With HSEsol, we obtain for K₂Sn₂S₅ (space group C2/c, No. 15) a theoretical energy band gap of 2.42 eV. Experimentally, K2Sn2S5 (C2/c) has a band gap of 2.36 eV (monoclinic).
With r²SCAN+D4, we obtain for AlB2-type MgB₂ (space group P6/mmm, No. 191) a lattice constant a of 3.060 Å and a c lattice constant of 3.494 Å. Experimentally, it has a = 3.086, c = 3.524 Å (powder, 298 K, X-ray diffraction).
With HSEsol, we obtain for VMoO₅ (space group P4/n, No. 85) (remark: in its own antiferromagnetic order) a magnetization M of 0.00 μB/atom.
Calculations on Sm2Mn3Sb4S12 (space group C2/m) with BLYP yield a ΔE_f of -0.79 eV atom⁻¹.
With BLYP, we obtain for Rb₃Ti₃O(PO₄)₃(P₂O₇) (space group Pca2₁, No. 29) a ΔE_f of -2.57 eV atom⁻¹.
With HSEsol, we obtain for gadolinium orthoferrite (GdFeO₃) (remark: the highest polar mode's) a TO phonon frequency at Γ of 557 cm-1.
Calculations on FeGe(OH)₆ (space group P1, No. 1) with revPBE+D3 (remark: D3 may have made this false; in the model cell's axes, which needn't be the real crystal's) yield a C11 of 164 GPa, a C12 of 37.8 GPa, a C13 of 39.8 GPa, a C33 of 176 GPa, a C44 of 37.5 GPa and a C66 of 41.3 GPa.
Calculations on WCl₄ (space group C2/m, No. 12) with DFT-PBEsol yield a lattice constant a of 12.241 Å, a b-axis length of 6.402 Å, a c lattice constant of 8.370 Å and a crystallographic angle β of 130.84 deg. In experiments on it, a = 11.782, b = 6.475, c = 8.062 Å (single crystal, single-crystal X-ray diffraction, on the paper's own axes).